Calculated properties

Within HSE06, rhombohedral ZnPdSr2 (space group R3m) is found to have a DOS within ~0.2 eV of E_F of 0.510 states/eV per atom and a ⟨v_F⟩ of 6.119 10⁵ m/s.
In4AlPAs4 (space group Imm2) was studied in r2SCAN, where its effective mass of electrons equals 0.05 m0.
Within AM05, CsRbNaAlH6 (space group F-43m) (+0.5% biaxial strain in the (001) plane) is found to have an energy relative to the unstrained structure of 0.100 meV/atom and an average in-plane normal stress (+ tensile, − compressive) of 0.216 GPa.
α-Al4SiC4 (-1.5% isotropic strain within the (0001) plane) was studied in HSE06, where its computed electronic band gap equals 1.89 eV. In experiments on unstrained Al4SiC4 (hexagonal wurtzite-type Al4SiC4, P63mc), the band gap is 2.5 eV (phase modulated spectroscopic ellipsometry).
Within PET-OMat-S (machine-learned potential), monoclinic Hg3TeS2 (space group C2) is found to have an average volume per atom of 31.0 Å³/atom.
cubic VTaSc6O2 (space group Fm-3m) was studied in HSE06, where its magnetic moment per atom equals 0.25 μB/atom.
orthorhombic CuLi4NBrCl (space group Imm2) (+0.5% isotropic strain within the (010) plane) was studied in PBEsol, where its computed electronic band gap equals 1.06 eV.
Within r2SCAN, hexagonal RhIrV (space group P63/mmc) is found to have a softest optical mode frequency at q = 0 (negative if unstable) of 112.8 cm^-1.
Within MEAM (force field), monoclinic Si3C2 (space group Cm) (-0.8% isotropic strain within the (001) plane) (remark: doubtful: it relaxed to a cell whose proportions differ from the given one's by over 8%) is found to have a softest optical mode frequency at q = 0 (negative if unstable) of -115.0 cm^-1.
Within PBEsol, trigonal YLa2O3 (space group P-3m1) (-1.2% isotropic strain within the (0001) plane) is found to have a softest optical mode frequency at q = 0 (negative if unstable) of 105.3 cm^-1.
Within r2SCAN, orthorhombic VCuAuAgTe4 (space group P222) is found to have a softest optical mode frequency at q = 0 (negative if unstable) of 37.47 cm^-1.
PdAu2Zn (space group I-4m2) was studied in PBEsol, where its softest optical mode frequency at q = 0 (negative if unstable) equals 101.3 cm^-1, its phonon-limited in-plane resistivity ρ_ab at 300 K equals 6.373 μΩ-cm, its phonon-limited resistivity along the c axis at 300 K equals 3.017 μΩ-cm, its dimensionless electron–phonon coupling λ_el-ph equals 0.194 and its electron MFP at 300 K equals 24.27 nm.
Within r2SCAN, rhombohedral VB2 (space group R-3m) is found to have an elastic Debye temperature θ_D of 1016 K. Measurements on VB2 (P6/mmm) find a Debye temperature of 693 K (calorimetric, low temperature, acoustic modes only convention, low-temperature heat capacity).
MnZn3O4 (space group P-43m) was studied in r2SCAN+rVV10, where its magnetic moment per atom equals 0.62 μB/atom.
trigonal SnHfS4 (space group P3m1) was studied in rVV10, where its average volume per atom equals 23.4 Å³/atom.
cubic GaCdCaSr (space group F-43m) was studied in SevenNet-0 (machine-learned potential), where its v_L (polycrystal) equals 3.161 km/s, its transverse acoustic velocity v_T in polycrystalline form equals 1.535 km/s and its elastic Debye temperature θ_D equals 166.8 K.
Within revTPSS, tetragonal Al2CuTi (space group P4/mmm) is found to have a DOS within ~0.2 eV of E_F of 0.454 states/eV per atom and a ⟨v_F⟩ of 4.658 10⁵ m/s.
Within PET-OMat-S (machine-learned potential), Y2C electride (space group R-3m) is found to have a softest optical mode frequency at q = 0 (negative if unstable) of 130.2 cm^-1.
LaAu5 (space group F-43m) was studied in LDA, where its enthalpy of formation equals -0.50 eV atom⁻¹.
Within HSE06, Cd2Hg2ZnS5 (space group R3m) (-0.75% biaxial strain in the (0001) plane) is found to have a softest optical mode frequency at q = 0 (negative if unstable) of 23.73 cm^-1.
Within PET-OMAD-S (machine-learned potential), tetragonal InHfN2 (space group P4/mmm) is found to have a Hill shear modulus of 90.76 GPa, a polycrystalline Young's modulus (Hill) of 237.5 GPa, a max. Γ phonon freq. (computed cell) of 506.3 cm^-1, a mixing energy relative to HfN and InN in the Fm-3m structure of 162.1 meV/atom, an isotropic Poisson ratio (VRH) of 0.308 and a v_L (polycrystal) of 5.470 km/s.
Within LDA, orthorhombic MgSe2 (space group Pnnm) is found to have an average volume per atom of 22.1 Å³/atom.
tetragonal SnCdK2S4 (space group I-42m) (external pressure of 4.5 GPa) was studied in LMBJ, where its computed electronic band gap equals 3.35 eV. When SnCdK2S4 (monoclinic) at ambient pressure is measured, the band gap is 2.2 eV.
Within PBEsol, B6Sb5P (space group P31m) is found to have a bulk elastic modulus of 115 GPa.
tetragonal ZnSc2 (space group I4/mmm) (lattice fixed to that of Hf2Zn) was studied in r2SCAN, where its DOS within ~0.2 eV of E_F equals 1.206 states/eV per atom, its ⟨v_F⟩ equals 2.023 10⁵ m/s, its unscreened plasma energy averaged over polarisation directions equals 2.794 eV, its bare in-plane plasma frequency ω_p,ab equals 2.555 eV, its intraband plasma energy for polarisation parallel to the c axis equals 3.218 eV and its directionally averaged resistivity–mean free path product equals 17.95 10⁻¹⁶ Ω m².
Within PBEsol, trigonal NaLiGeF6 (space group P312) is found to have an elastic modulus C33 of 43.44 GPa, an elastic modulus C44 of 16.83 GPa, an isotropic Poisson ratio (VRH) of 0.266, a v_L (polycrystal) of 4.240 km/s, a transverse acoustic velocity v_T in polycrystalline form of 2.394 km/s and an elastic Debye temperature θ_D of 344.4 K.
Within revTPSS, monoclinic NbAu3Se2STe (space group Cm) (remark: doubtful: it includes the strain energy of another functional's geometry) is found to have an enthalpy of formation of -0.23 eV atom⁻¹.
Within PBEsol, monoclinic In2Te (space group C2/m) is found to have an average volume per atom of 29.5 Å³/atom.
Within HSE06, Rb3K2AgBi2 (space group R-3m) is found to have an average volume per atom of 42.1 Å³/atom.
Within PBEsol, Na2Hf2O5 (space group C2/m) (+1.5% uniaxial strain along [100]) is found to have a softest optical mode frequency at q = 0 (negative if unstable) of 50.70 cm^-1, a mean clamped-ion dielectric constant of 3.047 and a n_∞ (orientational average) of 1.746.
Within r2SCANh, monoclinic CaGe3S4 (space group Pm) (+1.2% isotropic strain within the (010) plane) is found to have a computed minimum direct energy gap of 1.172 eV.
Within TM, cubic Y3CuN (space group Pm-3m) is found to have a computed electronic band gap of 0.00 eV.